Calculated properties

- hexagonal Sc₂Al (P6̄2m, no. 189): DFT (r2SCAN) average volume per atom 21.8 A^3/atom
- Cs3Co2Fe2O8 (P-4): r²SCAN+rVV10 average volume per atom 18.7 A^3/atom
- monoclinic RbAuBr₃Cl (P2₁, no. 4): r²SCAN+rVV10 density 4.95 g/cm³, ΔE vs. competing phases -7 meV per atom, energy of cohesion 2.68 eV/atom; vs measured: RbAuBr3Cl (phase not stated): density = 4.7 g/cm³ (pycnometry)
- LiTaNi2Sb2 (I-42d): DD-r²SCANH with spin-orbit coupling calculated band gap 0.73 eV
- rhombohedral LiLu₂SbO₆ (R3, no. 146): hybrid DFT (HSE06) calculated lowest direct bandgap 5.46 eV, density 7.60 g/cm³
- orthorhombic Cs₂ZnPb (Cmcm, no. 63): r²SCAN+rVV10 density 5.15 g/cm³, ΔE vs. competing phases -11 meV per atom, energy of cohesion 1.81 eV/atom
- rhombohedral AgSbCl₆ (R3̄, no. 148): r²SCAN+rVV10 density 3.70 g/cm³, ΔE vs. competing phases 16 meV per atom, energy of cohesion 2.60 eV/atom
- hexagonal Nb₂Ni₃Ga (P6₃/mmc, no. 194): DFT (PBE) shear modulus of elasticity 88 GPa, elastic modulus 229 GPa
- tetragonal Tl₂TeI₂Cl₄ (I4/m, no. 87): GW (G0W0 from r²SCAN) calculated band gap 3.11 eV
- SbAs7 (P1): DFT (r2SCAN) formation energy from the elements 0.04 eV/atom
- orthorhombic RbTaOF₄ (Immm, no. 71): r²SCAN+rVV10 formation energy from the elements -3.39 eV/atom
- Ti3Tc (Fm-3m): DFT (r2SCAN) largest atomic magnetic moment 1.16 μB, saturation magnetisation μ_0M_s 0.52 T, Fermi-level spin polarization magnitude 14 %
- cubic Cs₂TlCuF₆ (Fm3̄m, no. 225): DFT (PBE) density 5.61 g/cm³, ΔE vs. competing phases 40 meV per atom, energy of cohesion 3.51 eV/atom
- ferroelectric Sn₂P₂S₆: hybrid DFT (HSE06) calculated band gap 3.03 eV
- CsLiCrO4 (F-43m): r²SCAN+rVV10 average volume per atom 19.8 A^3/atom
- Li2ZnSi (F-43m): DFT (PBE) formation energy from the elements -0.27 eV/atom
- VO2 (Pbcn), no spin: DFT (r2SCAN) formation energy from the elements -2.53 eV/atom; vs measured: V2O4 (alpha, P21/c): formation enthalpy = -1427.2 kJ/mol (298 K)
- Co2FeO4 (Imma): DFT (r2SCAN) average volume per atom 9.8 A^3/atom
- hexagonal CsNbBr₃ (P6̄m2, no. 187): r²SCAN+rVV10 density 4.94 g/cm³, energy of cohesion 3.80 eV/atom
- monoclinic K₅Na₇O₆ (C2, no. 5): hybrid DFT (HSE06) calculated band gap 3.25 eV
- monoclinic La₂MnVO₆ (C2/m, no. 12), double counting: following, kelvin: 600: PBEsol+DMFT at 600 K magnetic-ion contribution to the states at the poorer edge of that gap 80 %
- Cr3Ni3SiP2 (P-62m): DFT (r2SCAN) average volume per atom 12.0 A^3/atom
- tetragonal LuPO₄ (I4₁/a, no. 88), pH: 7: a Pourbaix diagram (r²SCAN, with tabulated energies of ions and oxides) ΔG_pbx (pH 7, 1.23 V) 0.02 eV/atom, fraction of atoms, not counting oxygen and hydrogen, that pass into solution or the gas phase at pH 7 and a potential of 1.23 V 100 %, volume ratio of oxygen-containing solid products to the parent phase at pH 7 and 1.23 V 0.0
- orthorhombic Rb₂CuPtO₄ (Cmmm, no. 65): DFT (r2SCAN) formation energy from the elements -1.02 eV/atom